DFT results

1. HfZrNi₂Sn₂ in No. 160, -1% uniaxial deformation along [0001]: PBE volume 19.2 Å³ per atom
2. CsCl-type MgPd: r2SCAN volume 15.7 Å³ per atom; vs measured: volume = 15.78 Å³/atom (diffraction)
3. WV₃Si₂Ge₂ in No. 6: PET-OMAD-S (machine-learned potential) (remark: doubtful: it relaxed to a cell whose proportions differ from the given one's by over 8%) volume 13.9 Å³ per atom
4. Ge₂Sc₂S₂Te₃ in No. 8, pressure: 6 GPa: PET-OMAD-S (machine-learned potential) volume 22.5 Å³ per atom
5. Au₃Ag₃Ga₂ in No. 187: PBEsol volume 16.6 Å³ per atom
6. PbSn₄S₅ in No. 139, (001) plane strained biaxially by +0.75%: PBEsol volume 24.4 Å³ per atom
7. LaAg₂In in No. 225, (110) plane strained biaxially by +0.75%: PBE volume 24.0 Å³ per atom; vs measured: unstrained LaAg2In (Fm-3m): volume = 22.90 Å³/atom (diffraction)
8. Ru₃RhAl₄ in No. 229: rVV10 volume 13.7 Å³ per atom
9. TaNbO₅ in No. 6, (010) plane strained biaxially by +2.4%: SevenNet-0+D3(BJ) (machine-learned potential) volume 14.6 Å³ per atom
10. Mg₄SeTe₃ in No. 156: PW91 volume 32.9 Å³ per atom
11. KSbS₂ in No. 166: PET-MAD-S 1.6+D3(BJ) (machine-learned potential) volume 25.8 Å³ per atom
12. gallium antimonide (GaSb): RPBE volume 30.9 Å³ per atom
13. silver (Ag): optB88-vdW volume 17.8 Å³ per atom; vs measured: volume = 16.87 Å³/atom (diffraction)
14. α-quartz silica in No. 154, (0001) plane strained biaxially by -1%: PET-OMAD-S+D3(BJ) (machine-learned potential) volume 12.1 Å³ per atom; vs measured: unstrained SiO2 (P3121): volume = 12.56 Å³/atom (diffraction)
15. Cr3Si-type V₃Ge, +3% uniaxial deformation along [111]: PET-OMAD-S (machine-learned potential) volume 13.1 Å³ per atom; vs measured: unstrained V3Ge (Pm-3n): volume = 13.55 Å³/atom (diffraction)
16. ZrTi₃O₈ in No. 21, -1.5% uniaxial deformation along [001]: PET-OMat-S (machine-learned potential) volume 12.4 Å³ per atom
17. NaCl-type rubidium chloride: LDA volume 32.5 Å³ per atom; vs measured: volume = 35.60 Å³/atom (diffraction)
18. Ba₂TiSnO₆ in No. 225, pressure: 4 GPa: PBEsol volume 13.0 Å³ per atom
19. WRuO₄ in No. 65: PET-MAD-S 1.6 (machine-learned potential) volume 10.9 Å³ per atom
20. La₂Zn₁₇ in No. 166, +1.5% uniaxial deformation along [11̄00]: PBE volume 17.0 Å³ per atom; vs measured: unstrained La2Zn17 (R-3m): volume = 16.89 Å³/atom (diffraction)
21. NaZnHCl₂ in No. 47: PBE volume 17.6 Å³ per atom
22. Heusler YAu₂In in No. 225: LDA volume 19.8 Å³ per atom; vs measured: volume = 20.47 Å³/atom (diffraction)
23. omega-phase titanium: rVV10 volume 17.2 Å³ per atom; vs measured: Ti (P63/mmc): volume = 17.66 Å³/atom (diffraction)
24. SnGe in F-43m, +3% biaxial strain in the (001) plane: PET-OMAD-S (machine-learned potential) volume 29.3 Å³ per atom